| Formula | Symmetry | Case | Method | Remark | Result | experiment |
|---|---|---|---|---|---|---|
| cinnabar mercury telluride | - | - | DFT-PBE | - | V/N 33.1 Å^3/atom | HgTe (F-43m): volume = 34.01 Å³/atom (diffraction) |
| Sn2Ge2SeTe3 | Cm | - | PET-OMat-S (machine-learned potential) | - | bulk modulus 28 GPa | - |
| indium gallium aluminum arsenide (InGaAlAs3) | #156 | neutral As-site vacancy (V_As) (next to 3 Al and 1 In), 24-atom supercell | PBE+D3(BJ) | doubtful: the moment doesn't fit the electron count, so bands are partly filled on this k-mesh | net magnetic moment of the simulation cell (spin only) 0.778 μ_B; highest spin moment of any atom 0.141 μ_B | - |
| ε-Cu3Sn | #59 | - | DFT-PBEsol | - | electronic DOS in a window of about ±0.2 eV centered on the Fermi energy 0.271 states/eV per atom | - |
| tetragonal silicon disulfide | - | (110) surface plane, film thickness 17.1 Å | DFT-PBEsol | doubtful: it includes the strain energy of another functional's geometry | surface formation energy 0.79 J m-2 | - |
| TlAlPAs | #156 | (11-20) surface plane, film thickness 4.1 Å | PBE+D3 | - | EA 3.88 eV | - |
| aluminum indium gallium oxide (Al2InGaO6) | #146 | - | DFT-PBE | - | calculated density 5.549 g/cm³; mean nearest-neighbour (NN) spacing 1.926 Å; cell length a 5.069 Å; lattice constant c 13.49 Å; In–neighbour distance averaged over the 6 closest atoms 2.201 Å; Al–neighbour distance averaged over the 6 closest atoms 1.955 Å | - |
| In2GaAs2Sb | #156 | neutral In-site vacancy (V_In) (site 4 of 4), 36-atom supercell | DFT-PBEsol | doubtful | net magnetic moment of the simulation cell (spin only) 0.332 μ_B; highest spin moment of any atom 0.055 μ_B | - |
| scandium indium nitride (ScInN2) | #156 | (11-20) surface plane, film thickness 3.5 Å | DFT-PBEsol | - | computed minimum direct energy gap 1.703 eV | - |
| C2Si | #156 | neutral Si-on-C antisite defect (Si_C) (site 3 of 4), in-plane biaxial strain of -1.2%, (0001) orientation (pseudocubic {111}), 24-atom simulation cell, Si-rich growth conditions | DFT-PBEsol | - | E_form 6.27 eV | - |
| cubic aluminum nitride | #216 | (110) surface plane, film thickness 6.2 Å | DFT-HSE06 | - | computed energy band gap 3.72 eV | bulk AlN (zinc blende, F-43m): band gap = 5.34 eV (indirect) |
| platinum nickel silicide (PtNiSi2) | #31 | - | DFT-PBEsol | - | cell length a 3.499 Å; lattice constant b 5.340 Å; lattice constant c 5.755 Å; calculated density 9.572 g/cm³; mean nearest-neighbour (NN) spacing 2.345 Å; shortest nearest-neighbor distance 2.341 Å | - |
| niobium tungsten sulfide (NbWS4) | #8 | 2D sheet, 1 monolayer | vdW-DF-cx | - | computed energy band gap 0.00 eV | - |
| WGeSi | #107 | - | PET-OMat-S (machine-learned potential) | - | stiffness matrix element C44 142.4 GPa | - |
| GaBP2 | #160 | Sn at the Ga position (Sn_Ga), 1 of 7 replaced | DFT-r2SCAN | doubtful: it includes the strain energy of another functional's geometry | substitutional energy 2.47 eV | - |
| indium gallium phosphide (In2GaP3) | #156 | Cd at the In position (Cd_In) (site 2 of 2), 1 of 8 replaced | DFT-r2SCAN | - | cell length a 4.053 Å; lattice constant c 10.04 Å; ⟨d⟩ from the doped site to its 4 NNs 2.524 Å; relative change in mean atomic volume -0.318 % | - |
| platinum nickel germanide (PtNiGe2) | #11 | (010) surface plane, film thickness 5.4 Å | DFT-PBEsol | - | surface formation energy 1.52 J m-2 | - |
| GeSi5N8 | #6 | neutral N-site vacancy (V_N) (site 2 of 8), 28-atom supercell | DFT-PBE | - | average outward movement of the atoms coordinating the defect site -0.081 Å; maximum host-atom displacement Δr_max 0.199 Å | - |
| PbSiC2 | #160 | (11-20) surface plane, film thickness 3.4 Å | DFT-PBE | - | ionization energy 4.85 eV | - |
| hafnium vanadium carbide (Hf2VC3) | #10 | - | PET-OMAD-S (machine-learned potential) | - | arithmetic mean of the Voigt and Reuss shear moduli 175.8 GPa; polycrystalline Young's modulus (Hill) 430.4 GPa; Poisson's ratio νH in the Hill approximation 0.224 | - |
| AlBP2 | Cm | (010) surface, 6.6 Å film | DFT-r2SCAN | - | EA 4.33 eV | - |
| In9Al2GaN12 | P31m | - | BLYP | - | mixing energy relative to In3AlN4 and In3GaN4 in the P3m1 structure -2.057 meV per atom | - |
| Ba-Zn-Ga compound BaZn2Ga2 | #129 | (100) surface plane, film thickness 6.8 Å | DFT-PBE | - | mean nearest-neighbour (NN) spacing 2.783 Å; height difference between the highest and lowest nuclei in the film 4.781 Å; shortest nearest-neighbor distance 2.522 Å | - |
| MgCu2-type ZrV2 | - | Hf at the Zr position (Hf_Zr), 1 of 8 replaced | DFT-PBEsol | - | substitutional energy -0.06 eV | - |